When a neutral Co vacancy in MoCoP (space group Pnma) (24-atom cell) is calculated with r²SCAN+rVV10, the density of electronic states g(E) within roughly 0.4 eV on either side of the Fermi level is 0.696 states/eV per atom.
We ran r2SCAN on a neutral vacancy on the Zn sublattice (V_Zn) in YZrZn4 (space group F-43m, #216) (24-atom host supercell) and found that its avg. 1NN radial relaxation around the defect (+ outward, − inward) is -0.014 Å and its maximum atomic displacement in the host lattice is 0.097 Å.
We ran PBEsol on MoCuAl2 (space group Cmmm, #65) and found that its density of electronic states g(E) within roughly 0.4 eV on either side of the Fermi level is 0.397 states/eV per atom.
When a neutral Te-on-Se antisite in a sheet of Sb2SeTe2 (20-atom cell) is calculated with HISS (remark: doubtful), the ionisation energy is 5.58 eV.
We ran MACE-MPA-0 (machine-learned potential) on Ca3ZrPd4 (space group P4/mmm) and found that its c44 is 28.43 GPa, its Poisson's ratio from the Hill-averaged bulk and shear moduli is 0.312, its aggregate compressional wave velocity V_P is 3.998 km/s, its transverse sound velocity v_t of the polycrystalline aggregate is 2.091 km/s and its Debye temperature (elastic) is 250.9 K.
We ran r2SCAN on MgCd2SSe2 (001) (space group Immm, #71) (slab thickness = 11.7 Å) and found that its ionisation energy is 5.56 eV.
We ran PBEsol on ordered In0.5Al0.25Ga0.25P0.5As0.5 (space group P2, #3) and found that its Voigt–Reuss–Hill shear modulus is 35.72 GPa, its polycrystalline Young's modulus (Hill) is 91.35 GPa, its alloy formation enthalpy from the P2221 parent compounds InGaPAs and InAlPAs is 1.133 meV/atom, its Poisson's ratio from the Hill-averaged bulk and shear moduli is 0.279, its Vickers hardness H_V from an empirical formula is 5.394 GPa and its aggregate compressional wave velocity V_P is 5.000 km/s.
When a neutral vacancy on the Nb sublattice (v_Nb) in VTa2NbC4 (space group I-4m2, #119) (32-atom supercell, referenced to the pure elements) is calculated with r2SCAN, the formation energy E_f is 4.51 eV.
We ran r²SCAN+SOC on W incorporated on the Nb sublattice (W_Nb) (site 2 of 2) in Ta2Nb3VN6 (space group P-6m2, #187) (sublattice concentration 1/12) and found that its substitution energy is 2.18 eV.
We ran LDA on the (10-11) surface of Ti (space group P6/mmm) (6.8 Å film) and found that its density of electronic states g(E) within roughly 0.2 eV on either side of the Fermi level is 1.884 states/eV per atom.
When MoPb3O8 (space group Immm, #71) is calculated with HSE06, the density of electronic states g(E) within roughly 0.4 eV on either side of the Fermi level is 0.158 states/eV per atom.
We ran HSE06 on Si incorporated on the Al sublattice (Si_Al) in Ta6AlGe (space group Pm-3, #200) (sublattice concentration 1/4) and found that its density of electronic states g(E) within roughly 0.4 eV on either side of the Fermi level is 0.808 states/eV per atom.
We ran r2SCAN on a neutral vacancy on the La sublattice (V_La) in LaSc2Zn (space group P4/mmm, #123) (32-atom host supercell) and found that its avg. 1NN radial relaxation around the defect (+ outward, − inward) is -0.062 Å and its maximum atomic displacement in the host lattice is 0.331 Å.
When Ni incorporated on the Ge sublattice (Ni_Ge) in α-quartz germanium oxide (16.7% Ni substitution) is calculated with PBEsol, the calculated energy gap between occupied and unoccupied states is 0.090 eV.
When neutral antisite Ti on the Te sublattice (Ti_Te) (next to 3 Hf) in a sheet of Hf2TiTe6 (27-atom host supercell) is calculated with PBEsol (remark: doubtful), the work function is 4.69 eV.
When Y3PdZn2 (110) (space group P4/mmm, #123) (slab thickness = 9.9 Å) is calculated with optB88-vdW (remark: doubtful: it includes the strain energy of another functional's geometry), the specific surface energy is 1.22 J m⁻².
When a neutral Sb-on-In antisite in Ni6In2BiSb (space group P-6m2) (30-atom cell) is calculated with MS0, the density of electronic states g(E) within roughly 0.4 eV on either side of the Fermi level is 0.542 states/eV per atom.
When Hg incorporated on the Al sublattice (Hg_Al) in CaAlTaO5 (space group C2/c, #15) (sublattice concentration 1/4) is calculated with r2SCAN, the calculated widest DOS gap near the Fermi level E_F is 3.109 eV and the calculated energy gap between occupied and unoccupied states is 0.404 eV.
When the (11-20) surface of Li2SrSe2 (space group P-3m1) (8.6 Å film) is calculated with HSE12s, the calculated band gap is 3.53 eV.
When Zr4NbC4 (space group I4/m, #87) is calculated with HSE12s, the calculated band gap is 0.00 eV.
When ordered Sr2Al2.5Ga0.5 (space group Amm2, #38) is calculated with r2SCAN (remark: doubtful: the cell and its end members may not have kept one structure), the alloy formation enthalpy from the Cmcm parent compounds Sr2Ga3 and Sr2Al3 is -8.265 meV/atom.
We ran HSE06 on a neutral vacancy on the In sublattice (V_In) in Sr5InGe2 (space group Fmmm, #69) (32-atom host supercell) and found that its density of electronic states g(E) within roughly 0.4 eV on either side of the Fermi level is 0.490 states/eV per atom.
When TiNbWRu (space group Pmmm, #47) is calculated with r2SCAN, the density of electronic states g(E) within roughly 0.4 eV on either side of the Fermi level is 0.582 states/eV per atom.
We ran MACE-MPA-0 (machine-learned potential) on Ti4InSbN2 (space group P-6m2, #187) and found that its E_f is -1.11 eV per atom.
When Sr2CuGe2 (001) (space group C2/m, #12) (slab thickness = 9.9 Å) is calculated with vdW-DF3-opt2, the calculated band gap is 0.00 eV.
When the (010) surface of RbVCl6 (space group C2/m) (13.8 Å film) is calculated with HSE06, the calculated minimum vertical band gap is 1.985 eV.
We ran r2SCAN on Ti3Ta3C4Si2 (space group P-3m1) and found that its lattice parameter a is 3.111 Å and its c is 17.71 Å.
When Ba2In2O5 (Ima2) is measured, the optical gap is 2.94 eV (at an unstated temperature, by diffuse reflectance spectroscopy, on a polycrystal). We ran optB86b-vdW on the (001) surface of Ba2In2O5 (space group C2/m) (5.9 Å film) and found that its calculated band gap is 1.23 eV.
We ran HSE06 on the (11-20) surface of MgBe2Zn2S5 (space group R3m) (5.5 Å film) and found that its calculated band gap is 3.63 eV.
We ran PBEsol on the (110) surface of Pt3AuZn4 (space group P4/mmm) (4.0 Å film) and found that its specific surface energy is 1.65 J m⁻².
When Sr2IrO3 (space group Immm, #71) is calculated with SevenNet-0 (machine-learned potential), the bulk modulus K is 98 GPa.
When BaMgGe (space group P4/nmm, #129) is calculated with r2SCAN, the bulk modulus K is 35 GPa.